DFT results

Within HSE06, BeB2O4 (I-42d) is found to have a volume of 6.5 Å³/atom. Within r2SCAN+rVV10, tetragonal Cs2CuPdF6 (#139) is found to have a volume of 15.8 Å³/atom. Within r2SCAN, cubic Zn2GeSe4 (#227) is found to have a volume of 21.9 Å³/atom. orthorhombic EuYAl2O6 (#26) was studied in r2SCAN, where its volume equals 10.3 Å³/atom. Within r2SCAN+rVV10, tetragonal CsBiFe2O5 (#123) is found to have a volume of 13.4 Å³/atom. Within r2SCAN, rhombohedral Sc2(SO4)3 (#167) is found to have a volume of 14.8 Å³/atom. In the lab, it shows a volume of 14.46 Å³/atom (diffraction). Within r2SCAN, monoclinic Ba2SiTe4 (#11) is found to have a volume of 37.9 Å³/atom. Nd3Mn4Rh9B2 (P6/mmm) was studied in r2SCAN, where its volume equals 16.1 Å³/atom. Within r2SCANh, tetragonal LiAgNiF6 (#102) is found to have a volume of 11.4 Å³/atom. Mg(OH)F (Pnma) was studied in PBE, where its volume equals 9.4 Å³/atom. Experimentally, Mg(OH)F (Pnma) has a volume of 9.10 Å³/atom (diffraction). tetragonal Bi2AcO4Cl (#123) was studied in r2SCAN+rVV10, where its volume equals 18.2 Å³/atom. brannerite-type CdV2O6 (C2/m) was studied in r2SCAN, where its volume equals 11.9 Å³/atom. Experimentally, it has a volume of 12.01 Å³/atom (diffraction). orthorhombic KNa2VO4 (#31) was studied in PBE, where its volume equals 16.6 Å³/atom. tetragonal Li2BaSrN2 (#115) was studied in r2SCAN, where its volume equals 19.3 Å³/atom. antiperovskite Ti3InN was studied in r2SCAN, where its volume equals 14.8 Å³/atom. Within r2SCAN+rVV10, hexagonal PaCoGeH2 (#187) is found to have a volume of 11.4 Å³/atom.